We ran DFT-PBE on Pb2OF5 (space group #12) (remark: doubtful; without LO-TO splitting) and found that its top zone-centre optical mode is 585 cm^-1.

We ran revTPSS on Ti3MoN2 (space group #44) (+3% uniaxial strain along [001]) and found that its calculated band-gap energy is 0.00 eV.

We ran DFT (LDA) on TiMo (space group #221) (remark: doubtful: it includes the strain energy of another functional's geometry) and found that its ΔE (vs. C2/m phase) is -139.0 meV/atom.

We ran MS2 on LuFeCrO4 (space group #160) and found that its net spin moment is 1.08 Bohr magnetons per atom.

We ran DFT-PBEsol on PbSrTi2O6 (space group #225) (on the lattice of BaSrTi2O6) and found that its calculated minimum direct band gap is 1.895 eV.

When TiMoN2 (space group P-6m2) is calculated with DFT (LDA), the density of states N(E) averaged over approximately E_F ± 0.2 eV is 0.472 states/eV per atom.

We ran DFT-PBEsol on ordered Sc0.375Al0.625N (space group #8) and found that its orientationally averaged effective hole mass (harmonic average) is 2.857 m_0.

When ordered WSe0.25S1.75 (space group #8) is calculated with r²SCAN+rVV10, the calculated minimum direct band gap is 1.673 eV.

We ran revTPSS on Pd2GeSi (space group Pmc21) (remark: doubtful) and found that its density of states N(E) averaged over approximately E_F ± 0.2 eV is 0.243 states/eV per atom.

We ran DFT-r2SCAN on Ca3ZnMnO6 (space group #167) and found that its net spin moment is 0.00 Bohr magnetons per atom.

We ran SevenNet-l3i5 (machine-learned potential) on ordered Hf0.75Ti0.25O2 (space group #115) and found that its mean atomic volume is 11.0 Å³/atom.

When LuScAl2O6 (space group P21/c) is calculated with DFT-PBEsol, the orientationally averaged effective hole mass (harmonic average) is 1.051 m_0.

When ordered Ta0.75Nb0.25Ru (space group #47) is calculated with MACE-MPA-0 (machine-learned potential), the compression modulus is 211 GPa.

We ran DFT-PBE on SnSi4C5 (space group P3m1) (-3% uniaxial strain along [1-100]) and found that its mean atomic volume is 11.4 Å³/atom.

We ran r²SCAN+D3(BJ) on W3MoSe3Te5 (space group #6) and found that its shortest Se–neighbor distance in the first coordination shell is 2.509 Å and its distance from selenium to the furthest atom in its first coordination sphere is 2.701 Å.

We ran GFN1-xTB (tight binding) on ordered W0.75Mo0.25Se2 (space group #25) (+3.6% uniaxial strain along [010], other dimensions held) and found that its calculated band-gap energy is 1.42 eV.

We ran r²SCAN+rVV10 on WReS2Se2 (space group #6) (remark: doubtful: it includes the strain energy of another functional's geometry) and found that its formation energy is -0.54 eV atom⁻¹.

When zinc-blende Si0.5Ge0.5 (+3.6% biaxial strain in the (110) plane) is calculated with PET-MAD-S 1.6 (machine-learned potential) (remark: without LO-TO splitting), the top zone-centre optical mode is 400 cm^-1. As measured, Si0.5Ge0.5 (diamond-type random alloy, Fd-3m) has a highest zone-centre phonon of 490 cm⁻¹ (film, 300 K, Raman scattering).

When ZrN (space group Fm-3m) (at 9 GPa) is calculated with DFT-PBE, the elastic stiffness constant C44 is 125.2 GPa, the VRH Poisson's ratio is 0.259, the speed of sound (longitudinal, polycrystalline) is 8.277 km/s, the S-wave velocity of the polycrystalline material is 4.719 km/s and the Debye temperature from elastic wave velocities is 687.1 K. Experiment gives ZrN (B1, Fm-3m) at ambient pressure a Debye temperature of 515 K (calorimetric, computed per mole of metal atoms, not per mole of all atoms, low-temperature specific heat). Experiment gives ZrN (Fm-3m) at ambient pressure a C44 of 138 GPa (295 K, neutron scattering) and a Poisson's ratio of 0.22 (sound velocity).

We ran DFT (LDA) on Pt2Pd2GeNi (space group #47) and found that its net spin moment is 0.13 Bohr magnetons per atom.

We ran DFT-r2SCAN on RbAlF4 (space group Pmmn) and found that its formation energy is -3.68 eV atom⁻¹.

When marcasite-type FeSe2 (+2% biaxial strain in the (010) plane) is calculated with DFT-PBE, the lattice parameter a is 4.905 Å, the b is 5.755 Å, the c is 3.678 Å, the crystallographic density D_x is 6.840 g/cc, the nearest-neighbor distance averaged over all atoms is 2.378 Å and the shortest Se–neighbor distance in the first coordination shell is 2.378 Å. As measured, FeSe2 (Pnnm) has a = 4.783, b = 5.777, c = 3.579 Å (50 K, diffraction, on the paper's own axes). As measured, unstrained FeSe2 (marcasite, Pnnm) has a density of 7.12 g/cm³ (X-ray diffraction).

When PbGe2Te3 (space group #71) is calculated with DFT-PBEsol, the calculated minimum direct band gap is 0.471 eV.

We ran HSEsol on SrTiO2Se (space group #25) and found that its calculated minimum direct band gap is 2.172 eV.